First-principles data

Within HSE06 hybrid DFT, Ca₂SeTe (P4/mmm, #123) is found to have a theoretical band gap of 2.60 eV.
Within optB88-vdW, SrAlGaB₂O₇ (R3, #146) ((0001) plane strained biaxially by +3%) is found to have a volume of 15.0 Å³/atom.
Within r2SCAN meta-GGA, Be₅STe₄ (Imm2, #44) (remark: without LO-TO splitting) is found to have a top optical phonon of 544 cm-1.
LuHTeSe (Pm) (on the lattice of YHTeSe) was studied in PET-MAD-S 1.6+D3(BJ) (machine-learned potential), where its lowest optical phonon at the zone centre (negative if imaginary) equals 46.01 cm⁻¹.
Within r2SCAN meta-GGA, Co₃PdGeSi₃ (R3, #146) is found to have a volume of 11.7 Å³/atom.
Within optB88-vdW, TiNbGe (titanium niobium germanide) (P4/nmm, #129) is found to have a density of states within about 0.2 eV of the Fermi level of 0.654 states/eV per atom and an energy relative to the P-62m structure of 50.91 meV/atom.
FeGaSi (iron gallium silicide) (F-43m, #216) was studied in r2SCAN meta-GGA (remark: doubtful: a missing or small moment may come from starting with too little spin, or none), where its density of states within about 0.2 eV of the Fermi level equals 0.777 states/eV per atom and its mean Fermi velocity equals 4.450 10⁵ m/s.
Within DFT (PBEsol), MgTlBiCl₆ (magnesium thallium bismuth chloride) (P312, #149) ((11-20) plane strained biaxially by +1.2%) is found to have a static permittivity of 11.1.
Within HISS, Ca₂WSe₅ (calcium tungsten selenide) (C2, #5) is found to have a theoretical smallest direct gap of 1.559 eV.
Within DSH, rhombohedral BiFeO₃ ((10-10) plane strained biaxially by +1%) is found to have a net moment of 0.00 μB/atom. Experiment gives BiFeO3 (perovskite) a saturation moment per atom of 0.01 μB (in a saturating field, 5 K, weak ferromagnetism of canted antiferromagnet, epitaxial film, SQUID magnetometry).
SrTe (strontium telluride) (P6₃/mmc, #194) was studied in r2SCAN meta-GGA, where its volume equals 38.2 Å³/atom.
Rb₂TeCl₆ (I4/m, #87) was studied in DFT-LDA, where its mean electron mass equals 0.44 m_e.
Ba₂CaSbBr₂Cl (P4/mmm, #123) was studied in HSE06 hybrid DFT, where its energy of formation equals -1.99 eV/atom.
Hf₃SSe₅ (P3m1, #156) was studied in HSE06 hybrid DFT, where its theoretical smallest direct gap equals 2.081 eV.
ZrO₂ (zirconium oxide) (C2/m, #12) was studied in HSE06 hybrid DFT, where its theoretical smallest direct gap equals 6.119 eV. In experiments on ZrO2 (monoclinic, P21/c), the smallest direct gap is 5.3 eV (electron energy loss spectroscopy).
Within vdW-DF-cx, Pb2TeSe6 (C2/m) (remark: doubtful: it includes the strain energy of another functional's geometry) is found to have an energy of formation of -0.14 eV/atom.
Cu₄MnSe₄ (copper manganese selenide) (I-42m, #121) (external pressure of 4 GPa) was studied in HSE06 hybrid DFT, where its density of states within about 0.2 eV of the Fermi level equals 0.329 states/eV per atom, its spin polarisation near the Fermi level equals 58.06 % and its largest spin moment on one atom equals 4.117 μB.
Within HSE06 hybrid DFT, CsMgSbBr6 (P312) (at 6 GPa) is found to have a volume of 30.6 Å³/atom.
Within PET-OMAD-S (machine-learned potential), BaCa3ZnAg (Imm2) is found to have a shear modulus (Hill average) of 13.81 GPa, a Young's modulus (Hill average) of 34.47 GPa, a highest zone-centre vibration of the computed cell of 177.5 cm⁻¹, an energy of mixing from BaCa3Zn2 and BaCa3Ag2 in the P4mm structure of 2.290 meV/atom, a Poisson's ratio (Hill average) of 0.248 and a longitudinal speed of sound in a polycrystal of 3.319 km/s.
Within HSE06+D3(BJ), WV₃S₈ (tungsten vanadium sulfide) (P-6m2, #187) (at the lattice parameters of WMo₃S₈) is found to have a net moment of 0.25 μB/atom.
GaTaO4 (Cmmm) was studied in DFT (PBEsol) (remark: doubtful: two programs disagree under PBEsol), where its static permittivity equals 43.5.
intermetallic Ti₃Co₂In₃ (P-62m, #189) (at the lattice parameters of Zr₃Co₂In₃) was studied in DFT (PBEsol), where its lowest optical phonon at the zone centre (negative if imaginary) equals 42.23 cm⁻¹.
Within DFT-LDA, Pb7S5Se2 (R-3m) is found to have a volume of 25.2 Å³/atom.
Within DFT (PBEsol), Pb₂SeTe (Pmm2, #25) ([010] axis strained uniaxially by +2.4%) is found to have a lowest optical phonon at the zone centre (negative if imaginary) of -51.03 cm⁻¹.
Within HSE06+D3(BJ), 1T-TiS₂ (P-3m1, #164) is found to have a volume of 17.9 Å³/atom. When it is measured, the volume is 18.96 Å³/atom (diffraction).
Within HSE06 hybrid DFT, SnGe (Pmna) is found to have a theoretical band gap of 0.00 eV.
Within r2SCAN meta-GGA, V₂Zn₂C (vanadium zinc carbide) (R-3m, #166) is found to have a resistivity times mean free path, ρλ (along c) of 17.08 10⁻¹⁶ Ω m².
Within EAM (force field), intermetallic Ti₂WNi (P4/mmm, #123) (remark: doubtful: it relaxed to a cell whose proportions differ from the given one's by over 8%) is found to have a bulk modulus of 163 GPa.
Within PBEsol+D3(BJ), Mg₂CdO₃ (magnesium cadmium oxide) (P4₂/mmc, #131) (at the lattice parameters of Mg₂ZnO₃) is found to have a theoretical smallest direct gap of 1.408 eV.
Within r2SCAN meta-GGA, Mg₂SeTe (R-3m, #166) (external pressure of 4 GPa) is found to have a lowest optical phonon at the zone centre (negative if imaginary) of 94.72 cm⁻¹.
Within HSE06+D3(BJ), MgSnO₃ (magnesium tin oxide) (P2₁/m, #11) ((001) plane strained biaxially by +3%) is found to have a theoretical smallest direct gap of 3.545 eV, an energy relative to the unstrained cell of 10.54 meV/atom and a mean in-plane stress, positive in tension of 4.104 GPa.
Within SevenNet-l3i5 (machine-learned potential), Cd₂Al₂SiGeN₆ (P1, #1) is found to have a transverse speed of sound in a polycrystal of 3.951 km/s and an elastic Debye temperature of 572.2 K.